Computed values

tetragonal O<sub>5</sub>Pt<sub>2</sub>Y<sub>2</sub> (space group P4<sub>2</sub>/m) | r2SCAN | conduction-band effective mass: 1.35 m_0
Anh-B (Mg<sub>14</sub>O<sub>24</sub>Si<sub>5</sub>), +2% equibiaxial strain in (001), other strain components zero | PBEsol | softest optical mode frequency at q = 0 (negative if unstable): 101.0 cm⁻¹
orthorhombic NbV<sub>2</sub>W<sub>9</sub> (space group Immm), shear strain of +3.6% between the [010] and [001] directions | HSE06 | theoretical band gap E<sub>g</sub>: 0.00 eV
orthorhombic Cd<sub>4</sub>SSe<sub>2</sub>Te (space group Amm2) | PBEsol | volume per atom: 28.8 Å³/atom
D023 InPd<sub>3</sub>, +1.5% [001] uniaxial strain | PBEsol | volume per atom: 15.7 Å³/atom
RbYSe2 (space group R-3m) | r2SCAN | volume per atom: 30.7 Å³/atom
cubic CrIr<sub>7</sub> (space group Fm-3m) | PET-OMat-S (machine-learned potential) | longitudinal wave speed c<sub>L</sub> in a polycrystal: 5.357 km/s | polycrystalline transverse sound velocity: 3.173 km/s | Θ<sub>D</sub> (elastic): 431.7 K
tetragonal AlMn<sub>2</sub>Sn (space group P4/mmm) | LDA (remark: doubtful: it includes the strain energy of another functional's geometry) | enthalpy of formation: 0.18 eV atom⁻¹
NbRe3S2Se6 (space group P-6m2) | LDA | density of states within about 0.4 eV of the Fermi energy: 0.856 states/eV per atom | largest atomic spin magnetic moment: 0.001 μ_B
β-indium monoselenide (space group P6<sub>3</sub>/mmc), -2% [0001] uniaxial strain | LDA (remark: without LO-TO splitting) | ω<sub>max</sub>(Γ): 236 cm⁻¹ [experimental value: unstrained InSe (P63/mmc): highest zone-centre phonon 227 cm⁻¹ (micro-Raman at room temperature)]
CsIrS2 (space group P63/mmc, hexagonal) | HISS | Θ<sub>D</sub> (elastic): 300.3 K
monoclinic GeHf<sub>2</sub>Pt (space group P2<sub>1</sub>/m) | PBEsol | density of states within about 0.2 eV of the Fermi energy: 0.646 states/eV per atom